monoclinic Cu$_{2}$GeS$_{3}$ (Cc), Be interstitial; r²SCAN, against HSE06's band edges; donor CTL below the CB minimum 0.47 eV; depth of the deepest CTL from the closest band edge 0.53 eV
Ca1 N6 (Fddd); hybrid DFT (HSE06); calculated E$_{g}$ 4.78 eV
B2 Er1 In1 O6 (R-3); DFT (r2SCAN) (remark: 4f moments left out); net magnetization 0.00 Bohr magnetons per atom
Co15 Ga2 Y2 (R-3m); DFT (r2SCAN); largest atomic magnetic moment 1.84 Bohr magnetons; J$_{s}$ 1.14 T; abs(P(E$_{F}$)) 51 %; energy change from FM to the most stable non-FM ordering 131 meV per magnetic atom
alpha-Ga$_{2}$O$_{3}$; fully quasi-harmonic phonons in HSE06 (with r²SCAN's k-mesh correction); average linear thermal expansion coefficient at 300 K (HSE06, full QHA) 7.2 ppm/K [measured: linear thermal expansion coefficient 11 10⁻⁶/K (α (corundum), powder, along c)]
CuGePS (Pca21); DFT (r2SCAN); formation energy per atom -0.29 eV atom⁻¹
wurtzite ZnSe (P63mc), (10-10) surface; DFT (r2SCAN); surface energy per unit area 0.38 J m-2 [measured: ZnSe (F-43m): surface energy 0.6 J/m² ((110) face, fracture energy, fracture experiments)]
Ga2 N1 Ta4 (Pbam), (111) surface; r²SCAN+rVV10; work function φ 4.13 eV
Co2 Ga8 Mn1 (Cmmm); DFT (r2SCAN); elongation of the equilibrium crystal shape 1.13; flatness of the Wulff construction 1.013; dominant facet family's share of the equilibrium crystal shape (ECS) area 23 %; mean surface energy of the equilibrium morphology 1.16 J m-2; formation energy of a 5 nm nanoparticle 0.000 eV atom⁻¹; Wulff crystal sphericity 0.95
Al6 Mg1 O10 (Cm); DFT (r2SCAN); self-trapped electron level depth 1.98 eV; self-trapping energy E$_{ST}$ for electrons 0.12 eV
CrFe4 (Fmmm), (100) surface; DFT (r2SCAN); surface energy per unit area 2.28 J m-2
Ca3 O8 Ta2 (I4$_{1}$/a); hybrid DFT (HSE06); volume per atom 13.2 Å3/atom
Co3 Si2 (P-3m1); DFT (r2SCAN); root mean square Fermi velocity 5.33 10⁵ m/s; plasma frequency along the a axis 5.02 eV; ħω_p,b 5.02 eV; plasma energy along the c direction 4.18 eV
Mg4 N4 Ti1 (Cmcm); r²SCANh; formation energy per atom -1.10 eV atom⁻¹
KMgSb (P63/mmc); r²SCAN+rVV10; volume per atom 33.8 Å3/atom [measured: KMgSb (P4/nmm): volume 31.65 Å³/atom (diffraction)]
Ca4 K2 O16 Si4 U1 (P-1); DFT (r2SCAN); bulk modulus B$_{0}$ 76 GPa
C1 Ru3 Th1 (Pm-3m); r²SCAN+rVV10; net magnetization 0.00 Bohr magnetons per atom
H-type La$_{2}$Si$_{2}$O$_{7}$; DFT (r2SCAN); net magnetization 0.00 Bohr magnetons per atom
Bi1 Rh1 Sb1 (P2$_{1}$/c); DFT (r2SCAN); volume per atom 23.5 Å3/atom
Cu1 O3 Ti1 (P2$_{1}$/c); DFT (r2SCAN); volume per atom 10.8 Å3/atom
Cu2 Se3 Si1 (Cc); hybrid DFT (HSE06); calculated smallest direct gap 1.46 eV; calculated band-gap energy (incl. SOC) 1.42 eV
Fe4 Si2 Tm1 (Pnnm), non-spin-polarized; DFT (r2SCAN); formation energy per atom -0.13 eV atom⁻¹
Cd3 Mg1 Te4 (Amm2); DFT (r2SCAN); clamped-ion permittivity ε$_{∞}$ computed with the r2SCAN functional 6.71
wurtz-stannite Cu$_{2}$MgSiS$_{4}$; an optimally tuned hybrid with spin-orbit coupling; calculated E$_{g}$ 3.46 eV [measured: band gap 3.2 eV (powder, UV/Vis/NIR diffuse reflectance)]